Calculated properties

Al3As2Sb (P3m1, no. 156)
functional: PBEsol
remark: without LO-TO splitting
top optical phonon: 367 cm⁻¹

Ba2AlAu (Amm2)
functional: MACE-MPA-0 (machine-learned potential)
remark: without LO-TO splitting
top optical phonon: 242 cm⁻¹

Fr2PbCl4 (I4/mmm, no. 139)
functional: HISS
remark: without LO-TO splitting
top optical phonon: 194 cm⁻¹

calcium peroxide (Cmcm, no. 63)
functional: PBEsol
remark: without LO-TO splitting
top optical phonon: 897 cm⁻¹

LaCu2BiO2Se2 (P4mm, no. 99), ε_biax = +1.5% in the (100) plane, all other strains zero
functional: r2SCAN
remark: without LO-TO splitting
top optical phonon: 420 cm⁻¹

TaIr (Cmcm, no. 63)
functional: PET-OMat-S (machine-learned potential)
remark: without LO-TO splitting
top optical phonon: 185 cm⁻¹

BaMg3La2 (P4/mmm, no. 123), under uniaxial strain of -4.5% in the [110] direction, other dimensions fixed
functional: r2SCAN
remark: without LO-TO splitting
top optical phonon: 224 cm⁻¹

Ti2Pt2S6TeSe (Cm, no. 8), in the unit cell of Sn2Pt2S6TeSe
functional: rVV10
remark: without LO-TO splitting
top optical phonon: 386 cm⁻¹

Cu5Al (Cmmm, no. 65), in the unit cell of Ni5Al
functional: EAM (force field)
remark: without LO-TO splitting
top optical phonon: 339 cm⁻¹

Nb2CSb (P6_3/mmc, no. 194), in the unit cell of Hf2CSb
functional: PBEsol
remark: without LO-TO splitting
top optical phonon: 571 cm⁻¹

L10 VPt, ε_biax = +4.5% in the (100) plane, all other strains zero
functional: vdW-DF2
remark: without LO-TO splitting
top optical phonon: 127 cm⁻¹

SrCu3O4 (Cmmm, no. 65), under uniaxial strain of -0.5% in the [010] direction
functional: MACE-MPA-0 (machine-learned potential)
remark: without LO-TO splitting
top optical phonon: 514 cm⁻¹

Z phase (NbCrN)
functional: PBEsol
remark: without LO-TO splitting
top optical phonon: 583 cm⁻¹

ScAu4 (I4/m, no. 87), under uniaxial strain of +2.4% in the [110] direction
functional: SG4
remark: without LO-TO splitting
top optical phonon: 229 cm⁻¹

NaCl-type strontium oxide, applied [001]–[110] shear of +2.4%
functional: N12
remark: without LO-TO splitting
top optical phonon: 201 cm⁻¹
expt.: unstrained SrO (Fm-3m): highest zone-centre phonon 224 cm⁻¹

15R-silicon carbide
functional: r2SCAN
remark: without LO-TO splitting
top optical phonon: 945 cm⁻¹
expt.: highest zone-centre phonon 965 cm⁻¹ (15R, Raman)